DFT results

[DFT-HSE06] Sn₃ScLu₂O₆ [C2/m]: formation energy = -2.5 eV/atom
[MACE-MPA-0 (machine-learned potential)] In₂Ba₃O₆ [I4/mmm], +1% (110) biaxial strain: volume = 18 Å³/atom [expt.: unstrained In2Ba3O6 (I4/mmm): volume = 17.33 Å³/atom (diffraction)]
[DFT-HSE06] WP₄ [C2/m]: density of states within about 0.2 eV of the Fermi level = 0.229 states/eV per atom
[DFT-r2SCAN] CuMgPtSb [F-43m]: density of states within about 0.2 eV of the Fermi level = 0.246 states/eV per atom, mean Fermi velocity = 6.427 10⁵ m/s
[DFT-PBEsol] HgMg3Te3Se [Pm]: formation energy = -0.7 eV/atom
[DFT-HSE06] InLi₂BS₄ [I4̄]: density = 2.970 g/cm³, mean distance to the nearest neighbour = 2.131 Å, lattice constant a = 5.513 Å, lattice constant c = 9.851 Å, mean distance from the Li site to its 4 nearest neighbours = 2.447 Å
[PET-OMat-S (machine-learned potential)] MgHg5Se4Te2 [P3m1]: volume = 32 Å³/atom
[r2SCAN+D4] Rb₃TeO₃F₃ [R3], using the Cs₃TeO₃F₃ cell parameters: calculated smallest direct gap = 3.191 eV
[PBEsol+D3] Hg₅ZnSe₄Te₂ [P3m1]: shear modulus (Hill average) = 14.06 GPa, Young's modulus (Hill average) = 39.35 GPa, elastic constant C33 = 89.45 GPa, elastic constant C44 = 11.70 GPa, transverse speed of sound in a polycrystal = 1.325 km/s, elastic Debye temperature = 146.5 K
[r2SCAN-L] AlMo [Cmcm]: density of states within about 0.2 eV of the Fermi level = 0.722 states/eV per atom, mean Fermi velocity = 3.577 10⁵ m/s
[vdW-DF3-opt2] V₃NbTa₂AsP₅ [Cm] (remark: doubtful: it includes the strain energy of another functional's geometry): energy of mixing from Ta2Nb4AsP5 and Ta2V4AsP5 in the Cm structure = 3.041 meV/atom
[DFT-HSE06] AuInPd2 [Pmm2]: bulk modulus = 130 GPa
[DFT-HSE06] KRbO [F4̄3m]: formation energy = -0.9 eV/atom
[DFT-r2SCAN] Ruddlesden-Popper Sr2TiO4 [I4/mmm], +2.4% shear strain between [110] and [001]: lowest optical phonon at the zone centre (negative if imaginary) = 117.3 cm⁻¹, mean electronic relative permittivity = 4.550, long-wavelength refractive index (mean over directions) = 2.133 [expt.: unstrained Sr2TiO4 (I4/mmm): electronic permittivity = 4.5 (powder, infrared reflectivity fit)]
[DFT-PBEsol] ordered Hg₀.₅Zn₀.₅Se [Cm], 1 GPa: lowest optical phonon at the zone centre (negative if imaginary) = 20.18 cm⁻¹
[DFT-PBEsol] PtLaAsO₆ [P312] (remark: doubtful): electron effective mass = 1.52 m_e
[GW (G₀W₀@PBEsol)] CsSrF₃ (cesium strontium fluoride) [R3̄c]: calculated smallest direct gap = 9.596 eV
[rVV10] GeAsSe [Pnna], +3% biaxial strain in (001), no Poisson relaxation: calculated smallest direct gap = 0.888 eV
[DFT-PBEsol] Al₄N₂PSb [Pm] (remark: without LO-TO splitting): highest zone-center phonon = 675 cm-1
[vdW-DF3-opt2] BSi₂As [I4̄2d] (remark: without LO-TO splitting): highest zone-center phonon = 730 cm-1
[TM] Cd₂AgSc [Fm3̄m]: density of states within about 0.2 eV of the Fermi level = 0.432 states/eV per atom, mean Fermi velocity = 5.685 10⁵ m/s
[HSEsol] HgLiRbF₆ [P312]: lowest optical phonon at the zone centre (negative if imaginary) = -788.0 cm⁻¹
[DFT-PBEsol] K2PdH6 [Fm-3m]: formation energy = -0.3 eV/atom
[DFT-PBEsol] YGd₃O₄F₄ [Cm]: magnetic moment = 1.8 μB/atom
[MACE-MPA-0 (machine-learned potential)] In₄PdNi [P4/mmm]: volume = 21 Å³/atom
[EAM (force field)] AuCoPd₂ [P4/mmm]: elastic constant C44 = 69.87 GPa, Poisson's ratio (Hill average) = 0.380, longitudinal speed of sound in a polycrystal = 4.306 km/s, transverse speed of sound in a polycrystal = 1.896 km/s, elastic Debye temperature = 261.3 K
[DFT-r2SCAN] Co₃Si [Pm3̄m], +1.5% (111) biaxial strain (remark: doubtful: the run may have ended in a false, metastable or unconverged electronic or spin state): lowest optical phonon at the zone centre (negative if imaginary) = 177.6 cm⁻¹
[SevenNet-0 (machine-learned potential)] Sc₂MgO₄ [Cmce] (remark: without LO-TO splitting): highest zone-center phonon = 668 cm-1
[DFT-PBEsol] Zn₃Cd₂MgSe₆ [P3m1]: elastic constant C13 = 37.66 GPa, elastic constant C33 = 102.2 GPa, elastic constant C44 = 16.42 GPa, Poisson's ratio (Hill average) = 0.343, longitudinal speed of sound in a polycrystal = 3.998 km/s, transverse speed of sound in a polycrystal = 1.955 km/s
[DFT-PBEsol] AlIn₂As₂Sb [I4̄m2], 4.5 GPa (remark: without LO-TO splitting): highest zone-center phonon = 352 cm-1
[LDA (VWN)] SnAl₂Fe₃ [P3̄m1]: magnetic moment = 0.2 μB/atom
[r2SCAN+D3(BJ)] ZrSn2S4Se2 [Cm], +0.75% biaxial strain in the (010) plane: longest distance from Se to its first shell of neighbours = 2.816 Å, strain normal to the (010) plane = -0.231 %